Calculated properties

With r²SCAN, we obtain for Li₂NiOs₃Si₂ (space group P4̄m2) a formation energy of -0.19 eV/atom. Calculations on GaPO₃ (space group P2₁) with r²SCAN yield a formation energy of -1.92 eV/atom. With r²SCAN, we obtain for AgLa₂O₄ (space group I4/mmm) a formation energy of -2.73 eV/atom. With r²SCAN+rVV10, we obtain for TlInTe (space group P3m1) a formation energy of -0.28 eV/atom. Calculations on CaRuH₃ (space group Pm3̄m) with r²SCAN yield a formation energy of -0.50 eV/atom. Calculations on RhH (space group P42/mmc) with PBEsol yield a formation energy of 0.07 eV/atom. With r²SCAN, we obtain for vanadium dioxyfluoride (space group Pc) a formation energy of -2.64 eV/atom. With PBE, we obtain for ZrSb (space group Fm3̄m) a formation energy of -0.56 eV/atom. Calculations on Tl₃AgI₄ (space group I4̄3m) with r²SCAN+rVV10 yield a formation energy of -0.61 eV/atom. With r²SCAN, we obtain for TmMgPb (space group I4/mmm) a formation energy of -0.51 eV/atom. With r²SCAN, we obtain for Ac₂ZnO₄ (space group I4/mmm) a formation energy of -3.02 eV/atom. Calculations on NaSnP (space group R3m) with r²SCAN+rVV10 yield a formation energy of -0.38 eV/atom. With rev-vdW-DF2, we obtain for wulfenite (lead molybdate) a formation energy of -1.95 eV/atom. Experimentally, PbMoO4 (I41/a) has a formation enthalpy of -1053 kJ/mol (298 K, Kubaschewski's thermochemical tables). Calculations on Ag₂ScInF₁₂ (space group P1̄) with r²SCAN+rVV10 yield a formation energy of -2.35 eV/atom. Calculations on inverse spinel magnesium gallate (space group Imma) with HSE06 yield a formation energy of -2.24 eV/atom. Calculations on PbF2 (space group Fm-3m) with r²SCAN yield a formation energy of -2.56 eV/atom. When it is measured, the formation enthalpy is -675.99 kJ/mol, or -2.3354 eV/atom (beta, 298.15 K). With r²SCAN, we obtain for LiTlCdO₃ (space group Pmn2₁) a formation energy of -1.24 eV/atom. Calculations on strontium bromide (space group Pca2₁) with r²SCAN yield a formation energy of -2.42 eV/atom. Experiment gives SrBr2 (P4/n) a formation enthalpy of -2.473 eV/atom (298 K). Calculations on ordered K₀.₅Na₀.₅TaO₃ (space group R3) with r²SCAN yield a formation energy of -2.90 eV/atom. With r²SCAN+rVV10, we obtain for CsGaSbBr7 (space group Cmc21) a formation energy of -1.09 eV/atom. With PBEsol, we obtain for Pd₂B (space group I4₁/amd) a formation energy of -0.14 eV/atom. With r²SCAN+rVV10, we obtain for Ba₂Ca₂Bi₂O (space group I4/mmm) a formation energy of -1.81 eV/atom. With r²SCAN+rVV10, we obtain for NiAs-type rhodium monotelluride a formation energy of -0.35 eV/atom. With r²SCAN, we obtain for V₅CN₄ (space group R3m) a formation energy of -1.14 eV/atom.